| compound | symmetry | case | theory | result | experiment |
|---|---|---|---|---|---|
| anosovite-type tantalum(V) nitride | - | vacancy: N3 | r2SCAN, with the LDA for the positron, unrelaxed | positron lifetime with N3 missing 202 ps | - |
| SnS2 | P42/nmc | (001) surface | HSE06, as a correction to r2SCAN+rVV10 | ionization energy (HSE06) 6.78 eV; HSE06 electron affinity 4.69 eV | SnS2 (2H polytype, hexagonal layered, P-3m1): ionisation energy = 6.44 eV (single crystal, (001) face, 300 K, XPS valence band and secondary electron cut-off), electron affinity = 4.16 eV (single crystal, (001) face, 300 K, IPES and XPS secondary electron cut-off) |
| Hf3AlN | Cmcm | - | DFT (r2SCAN) | surface formation energy of the most favourable termination of the easiest face at the N-rich extreme 1.95 J m-2 | - |
| Y5Te7 | C2/m | - | r2SCAN+rVV10 | heat of formation -1.67 eV/atom | - |
| SrMgNi2 | Pmma | - | DFT (r2SCAN) | magnetization M 0.00 μB/atom | - |
| beta-zinc diphosphide | P21/c | point defect Mn_i | the study of a defect (r2SCAN, against HSE06's band edges) | ΔE_f of the defect at midgap under optimal growth conditions for its formation 2.18 eV; midgap interstitial formation energy E_form relative to the elemental phase 1.46 eV | - |
| Cd3O2S | Cc | (0 1 0) slab | DFT (r2SCAN) | E_surf 0.63 J m-2 | - |
| Ba3SrTi4O12 | I4mm | carriers: electrons | HSE06 with spin-orbit coupling where it matters, over all directions | average electron effective mass 0.67 m_0 | - |
| CaTeO4 (calcium tellurate) | Pbcn | - | hybrid DFT (HSE06) | theoretical E_g 4.44 eV | - |
| BiSc6S4 | Cmcm | - | DFT (r2SCAN) | heat of formation -1.71 eV/atom | - |
| Sc2Ti4O9 | P-3c1 | (01-12) surface | DFT (r2SCAN) | vacuum work function 2.63 eV | - |
| Sc2GaTe | Cmcm | - | r2SCAN+rVV10 | K_0 72 GPa | - |
| Sr2Cu2ZrS5 | C2/m | - | DFT (r2SCAN) | elongation of the crystal's equilibrium form 1.44; equilibrium crystal shape (ECS) flatness 1.39; Wulff area fraction of the main facet family 45 %; area-weighted mean surface energy from the Wulff construction 0.46 J m-2; formation energy of a 5 nm nanoparticle -1.564 eV/atom; sphericity of the equilibrium crystal shape 0.82 | - |
| Zr2CuAl | Fm-3m | (1 1 0) slab, slab: large | DFT (r2SCAN) | hydrogen adsorption energy calculated with the r²SCAN functional -1.025 eV | - |
| MgPd2In3 | Cmcm | - | DFT (r2SCAN) | heat of formation -0.51 eV/atom | - |
| LiMg | Imma | - | r2SCAN+rVV10 | density 1.28 g/cc; decomposition energy ΔE_d (compound minus competing phases) -5 meV atom⁻¹; atomisation energy per atom 1.77 eV/atom; total DOS at the Fermi energy 0.40 per eV per atom | - |